W2Ti2C3Si (P-3m1) by r2SCAN → average DOS within approximately ±0.4 eV of the Fermi level 0.381 states/eV per atom
1T-HfS2 (P-3m1, No. 164) by GW (G0W0@LDA) → calculated direct band gap 2.845 eV
ordered In0.25Ga0.75Te (P3m1, No. 156), [1-100] axis strained uniaxially by +1.5% by PBE+D3(BJ) → unit-cell parameter a 4.182 angstrom, cell parameter along the c axis 33.38 angstrom, D_calc 5.533 g/cm³, avg. NN distance r_NN 2.631 angstrom, distance from gallium to the closest atom in its first coordination shell 2.445 angstrom, distance from Ga to its farthest first-shell neighbor 2.719 angstrom
SnPb (F222, No. 22) by PBEsol → distance from Pb to its farthest first-shell neighbor 3.213 angstrom
NiVSi (F-43m, No. 216) by PBE → heat of formation -0.3 eV/atom
AgTlSe2 (P3m1) by MACE-MPA-0 (machine-learned potential) → lowest zone-center optical phonon frequency (negative if imaginary) 23.16 1/cm
ordered InP0.375As0.625 (R3m, No. 160) by LDA (remark: doubtful: it includes the strain energy of another functional's geometry) → heat of formation -0.2 eV/atom
TiSSe (P2/m, No. 10) by r2SCAN+D3(BJ) → average volume per atom 20 Å3/atom
ordered In1.5Al0.5O3 (R3, No. 146), under biaxial strain of -3.6% in the (0001) plane by r2SCAN (remark: without LO-TO splitting) → highest optical phonon frequency at Γ 696 1/cm
Sn5Si (P3m1, No. 156) by SevenNet-l3i5 (machine-learned potential) → average volume per atom 33 Å3/atom
ordered Zr0.25Hf0.75Si (Pm, No. 6) by r2SCAN+rVV10 (remark: doubtful: it includes the strain energy of another functional's geometry) → heat of formation -0.9 eV/atom
Be2CsBO3F2 (R32, No. 155), at 5 GPa by HSE06@PBE → calculated direct band gap 8.605 eV [observed: Be2CsBO3F2 (R32) at ambient pressure: optical gap 8.23 eV (UV absorption edge)]
ordered SnS1.25Se0.75, free-standing 2D crystal, biaxially strained in plane by +4.8% by PET-OMAD-S (machine-learned potential) → E(ε) − E(0) 42.05 meV/atom, average in-plane stress (tensile positive) 3.182 N/m
rock-salt ScS (Fm-3m) by PBEsol → elastic constant C44 34.89 GPa, Poisson's ratio from the Hill-averaged bulk and shear moduli 0.275, polycrystalline P-wave velocity 7.125 km/s, transverse sound velocity v_t of the polycrystalline aggregate 3.968 km/s, Debye temperature derived from elastic moduli 511.2 K
AlB5N6 (Amm2, No. 38) by LDA → average electron effective mass 0.61 m₀
Bi2In2Ni3 (C2/m, No. 12) by r2SCAN → unit-cell parameter a 12.45 angstrom, cell parameter along the b axis 4.189 angstrom, cell parameter along the c axis 5.412 angstrom, D_calc 10.17 g/cm³, avg. NN distance r_NN 2.678 angstrom, β (conventional cell) 107.7 deg